* TlSiS3 (P-31m), +1.5% biaxial strain in (0001), no Poisson relaxation: rVV10 calculated band gap 0.00 eV
* LiYAuAl (F-43m): M06-SX calculated band gap 0.40 eV
* TiPtSi (F-43m), (001) in-plane biaxial strain of +1%: GW (G0W0 from r2SCAN) calculated band gap 1.28 eV
* YScGa2 (Amm2): LDA calculated band gap 0.00 eV
* spinel TiS2: LC-ωPBE calculated band gap 4.37 eV; vs observed: TiS2 (P-3m1): band gap = 0.2 eV (approximate, degenerate semiconductor)
* In3AlAs3Sb (Pmm2): HSE06 calculated band gap 0.47 eV
* CdZn4Te5 (Imm2): PBEsol calculated band gap 1.05 eV
* Na3CdF6 (R3): HSE06 calculated band gap 0.00 eV
* MgTaRu2 (Fm-3m): HSE06 calculated band gap 0.00 eV
* VNbO5 (P4/nmm): MN12-SX calculated band gap 3.31 eV
* NaRuF6 (R-3), (0001) in-plane biaxial strain of -0.5%: r2SCANh calculated band gap 3.24 eV
* Rb4Br2IClF4 (Amm2): LDA calculated band gap 1.87 eV
* Sr2ZnAsBi (P2_1/m): HSE06 calculated band gap 0.66 eV
* ZrMo2NbN4 (P4/mmm), keeping the ZrTi2NbN4 lattice: r2SCAN calculated band gap 0.00 eV
* ZrCo2Si2 (I4/mmm): PBEsol calculated band gap 0.00 eV
* AgMgBi (C2/m): PBEsol calculated band gap 0.00 eV
* BaAg2Al3 (P6/mmm): HSE06 calculated band gap 0.00 eV
* Ba2ZrSnO6 (Fm-3m), under 6 GPa: DD-RSH-CAM calculated band gap 7.55 eV; vs observed: BaZr0.5Sn0.5O3 (alloy, Pm-3m) at ambient pressure: band gap = 4.2 eV (UV-vis diffuse reflectance at room temperature)
* BeZn3Se4 (P-43m): HISS calculated band gap 3.45 eV
* MgSnP2O8 (C2/m): PBEsol+D3(BJ) calculated band gap 3.08 eV
* AlBiO4 (Cmmm): B3LYP calculated band gap 1.70 eV
* GaAl5SbAs5 (P3m1), (0001) in-plane biaxial strain of -4.5%: HSE06 calculated band gap 0.54 eV
* Ba2Au2Ag2SnGe3 (C2): HISS+SOC calculated band gap 0.00 eV
* Rb2NiBr5 (I4mm): PBEsol+DMFT calculated band gap 0.34 eV
* Cs2KNaOI2 (Immm), +2.4% biaxial strain in the (001) plane, other dimensions held: N12 calculated band gap 1.54 eV
* CsRbMg2Sb2 (P4mm): LDA (VWN) calculated band gap 0.89 eV
* CuGaW2O6 (R3), (0001) in-plane biaxial strain of +1.6%: r2SCAN+SOC calculated band gap 0.00 eV
* Cs2Cd2SPo2 (C2/m): r2SCAN calculated band gap 1.47 eV
* LaAl2Si2 (P-3m1), (0001) in-plane biaxial strain of +3%: HISS calculated band gap 0.00 eV
* PdIn2 (I4/mcm): vdW-DF-cx calculated band gap 0.00 eV
* In5AlAs6 (P3m1): HSE06 calculated band gap 0.69 eV
* TiPdGe (P-6m2): HSE06 calculated band gap 0.00 eV